{"compound": "stannite HgCu2GeS4", "measured": "HgCu2GeS4 (high-temperature orthorhombic, Pmn21): band gap = 1.6 eV", "method": "hybrid DFT (HSE06)", "calculated E_g^dir [eV]": 1.12}
{"compound": "NaSbI4", "space_group": "C2/m", "method": "hybrid DFT (HSE06)", "calculated E_g^dir [eV]": 2.13, "calculated band-gap energy (incl. SOC) [eV]": 1.71}
{"compound": "LaPS4", "space_group": "Pnna", "method": "r²SCAN+rVV10", "calculated E_g^dir [eV]": 1.99}
{"compound": "ordered In0.5Ga0.5N", "space_group": "P3m1", "measured": "In0.5Ga0.5N (alloy, wurtzite, P63mc): band gap = 1.75 eV (film, 295 K, optical absorption)", "method": "hybrid DFT (HSE06)", "calculated E_g^dir [eV]": 1.45, "calculated density [g/cm³]": 6.59, "formation energy with respect to competing phases [meV atom⁻¹]": 119}
{"compound": "Mg2Li2O3", "space_group": "R-3m", "method": "hybrid DFT (HSE06)", "calculated E_g^dir [eV]": 6.66, "calculated density [g/cm³]": 3.04}
{"compound": "Li2ThC3N6", "space_group": "P3112", "method": "hybrid DFT (HSE06)", "calculated E_g^dir [eV]": 4.98}
{"compound": "ordered Na0.5Li0.5BaSb", "space_group": "Pmma", "method": "hybrid DFT (HSE06)", "calculated E_g^dir [eV]": 0.95}
{"compound": "BiLuS2I2", "space_group": "Pmmn", "method": "hybrid DFT (HSE06)", "calculated E_g^dir [eV]": 2.36}
{"compound": "CsCuTe", "space_group": "P63/mmc", "method": "r²SCAN+rVV10", "calculated E_g^dir [eV]": 0.97}
{"compound": "BiCdO2I", "space_group": "I4mm", "measured": "BiCdO2I (alloy, I4/mmm): band gap = 2.52 eV (nanostructure, optical absorption edge)", "method": "hybrid DFT (HSE06)", "calculated E_g^dir [eV]": 2.83}
{"compound": "Na3As", "space_group": "P63/mmc", "method": "hybrid DFT (HSE06)", "calculated E_g^dir [eV]": 0.78}
{"compound": "Sb2O3", "space_group": "P21/m", "measured": "Sb2O3 (Pccn): band gap = 3.32 eV (powder, UV-Vis diffuse reflectance); Sb2O3 (phase not stated): density = 5.5 g/cm³", "method": "HSE06+D3", "calculated E_g^dir [eV]": 3.83, "calculated density [g/cm³]": 6.01, "formation energy with respect to competing phases [meV atom⁻¹]": 17}
{"compound": "Ba4N2HCl", "space_group": "R-3m", "method": "r²SCAN+rVV10", "calculated E_g^dir [eV]": 1.29}
{"compound": "AgRbTe", "space_group": "P4/nmm", "method": "hybrid DFT (HSE06)", "calculated E_g^dir [eV]": 1.66}
{"compound": "ZrF3", "space_group": "P4/ncc", "method": "DFT (r2SCAN)", "calculated E_g^dir [eV]": 1.44}
{"compound": "B2SO6", "space_group": "C2", "method": "r²SCAN+rVV10", "calculated E_g^dir [eV]": 7.11}
{"compound": "Ba2TiO6Te", "space_group": "R3m", "method": "hybrid DFT (HSE06)", "calculated E_g^dir [eV]": 3.92}
{"compound": "LiAlSiS4", "space_group": "I-4", "method": "r²SCANh", "calculated E_g^dir [eV]": 4.69, "calculated density [g/cm³]": 2.13}
{"compound": "AlMg4NaP4", "space_group": "C2/m", "method": "hybrid DFT (HSE06)", "calculated E_g^dir [eV]": 1.48}
{"compound": "SbAsI6", "space_group": "R3", "method": "hybrid DFT (HSE06)", "calculated E_g^dir [eV]": 2.57}
{"compound": "LiBH4", "space_group": "F-43m", "method": "hybrid DFT (HSE06)", "calculated E_g^dir [eV]": 7.85}
{"compound": "Ti2O3S", "space_group": "C2", "method": "hybrid DFT (HSE06)", "calculated E_g^dir [eV]": 1.55}
{"compound": "Al4Sb2O9", "space_group": "Pbam", "method": "hybrid DFT (HSE06)", "calculated E_g^dir [eV]": 4.23, "calculated band-gap energy (incl. SOC) [eV]": 4.12}
{"compound": "Na3Hg6Sn4F23", "space_group": "P1", "method": "hybrid DFT (HSE06)", "calculated E_g^dir [eV]": 3.27}